Simulation summary

* K₂SiTe₄ in P1̄, No. 2: r²SCAN+rVV10 bulk elastic modulus 14 GPa
* orthorhombic SrHfO₃ in Pnma, No. 62: r2SCAN meta-GGA ρ 7.64 g/cm^3, E_compound − E_competing phases -49 meV atom⁻¹, cohesive energy 6.99 eV/atom; vs measured: density 7.6 g/cm³ (orthorhombic perovskite)
* NaCuCdS2 in P3m1: r2SCAN meta-GGA cell volume per atom 20 Å^3/atom
* Zn₃SiO₅ in C2, No. 5: r2SCAN meta-GGA ρ 4.25 g/cm^3, E_compound − E_competing phases 141 meV atom⁻¹, cohesive energy 4.57 eV/atom
* NaInS₂ in R3̄m, No. 166: the Wannier-Mott model (on r²SCAN's masses and permittivity) exciton radius in the hydrogenic Wannier-Mott model 9.7 Å, Wannier-Mott exciton binding energy 0.140 eV
* BaLa₂Ti₃O₁₀ in Cmcm, No. 63: r2SCAN meta-GGA high-frequency dielectric constant 4.99, min. optical phonon freq. 63 cm⁻¹, highest Γ-point phonon frequency including LO–TO splitting 880 cm⁻¹
* Na₂HgO₂ in I4/mmm, No. 139: DD-r²SCANH with spin-orbit coupling offset of the lowest direct gap above the band gap computed with DD-r²SCANH 0.13 eV
* monoclinic AgO: HSE06 hybrid DFT calculated band gap 1.1 eV; vs measured: band gap 0.7 eV (monoclinic)
* InGaSeS in P3̄m1, No. 164: rev-vdW-DF2 ρ 4.73 g/cm^3, E_compound − E_competing phases 37 meV atom⁻¹
* Ba(ClO₂)₂ in Imm2, No. 44: r2SCAN meta-GGA magnetic moment per atom 0.0 μB/atom
* Sr3BeO4 in R-3c: r²SCAN, averaged at 300 K average effective mass of holes 2.25 m₀
* CaBiO₂I in Cmcm, No. 63: HSE06 hybrid DFT magnetic moment per atom 0.0 μB/atom
* LaAuPb2 in P4/nmm: GGA-PBE ρ 10.94 g/cm^3, E_compound − E_competing phases 52 meV atom⁻¹, cohesive energy 3.80 eV/atom, Fermi-level density of states 0.54 per eV per atom
* In₃PO₄ in P6₃, No. 173: G0W0 with spin-orbit coupling calculated band gap 1.4 eV
* LiZnN in F-43m: DD-RSH-CAM with spin-orbit coupling calculated excess of the smallest direct bandgap over the fundamental bandgap at the DD-RSH-CAM level 0.00 eV
* NaCa₂As₃ in Cmcm, No. 63: r²SCAN+rVV10, from the optical spectrum plasma frequency of the conduction electrons 5.41 eV
* RbTa(BO3)2 in R-3: r2SCAN meta-GGA cell volume per atom 13 Å^3/atom
* Tc₅ZnGa₃Si₆ in P1, No. 1: r2SCAN meta-GGA high-frequency dielectric constant 24.21, lowest zone-centre optical mode frequency 96 cm⁻¹, highest Γ-point phonon frequency including LO–TO splitting 465 cm⁻¹
* CsPbSn₄ in P6/mmm, No. 191: r²SCAN+rVV10 ρ 6.66 g/cm^3, E_compound − E_competing phases 93 meV atom⁻¹, cohesive energy 3.08 eV/atom, Fermi-level density of states 0.38 per eV per atom
* PaNpCo₂ in P222₁, No. 17: r2SCAN meta-GGA magnetic moment per atom 0.0 μB/atom
* Pt₃In₇ in Im3̄m, No. 229: r2SCAN meta-GGA magnetic moment per atom 0.0 μB/atom
* K₂SnGeSb₂ in R3m, No. 160: r²SCAN+rVV10 electron band mass 0.12 m₀
* Mg2IrPt in Fm-3m: GGA-PBEsol cell volume per atom 15 Å^3/atom
* PtCuBi in F-43m: r²SCAN+rVV10 magnetic moment per atom 0.0 μB/atom
* ordered MoTe₀.₅Se₁.₅ in P3m1, No. 156: r2SCAN meta-GGA electron DOS mass 2.47 m₀, effective electron mass m_n* in the direction of lowest mass 0.60 m₀, electron effective mass in the heaviest direction 0.82 m₀, CB to CB+1 separation ΔE at the CBM k-point 0.71 eV, density of states effective mass of holes m_dh 1.46 m₀, hole effective mass in the lightest direction 0.98 m₀
* zinc-blende BeTe: r²SCAN+rVV10 (remark: without LO-TO splitting) maximum zone-center phonon frequency (no LO-TO splitting) 462 cm⁻¹; vs measured: BeTe (F-43m): highest zone-centre phonon 461 cm⁻¹ (film, Raman scattering)
* Nb2Al in I4/mmm: r2SCAN meta-GGA ρ 6.75 g/cm^3, E_compound − E_competing phases 141 meV atom⁻¹, cohesive energy 5.69 eV/atom, Fermi-level density of states 0.59 per eV per atom; vs measured: Nb2Al (P42/mnm): density 6.87 g/cm³
* AlB2-type VB₂: r2SCAN meta-GGA formation energy from the elements -0.8 eV/atom; vs measured: formation enthalpy -203.9 kJ/mol (hexagonal)
* Sr(PF6)F in P21/c: HSE06 hybrid DFT calculated lowest direct bandgap 9.14 eV
* Bi₄Re₂O₁₃ in P1̄, No. 2: r²SCAN+rVV10 cell volume per atom 15 Å^3/atom
* In₂TeSe₂ in R3̄m, No. 166: r²SCAN+rVV10 magnetic moment per atom 0.0 μB/atom
* K₂MnP₂ in Ibam, No. 72: r2SCAN meta-GGA (remark: the magnetic order is undecided) largest local moment 3.07 μB, saturation magnetization 0.25 T, unsigned degree of spin polarisation at E_F 100 %, ferromagnetic stabilization energy relative to the lowest competing magnetic order 3 meV per magnetic atom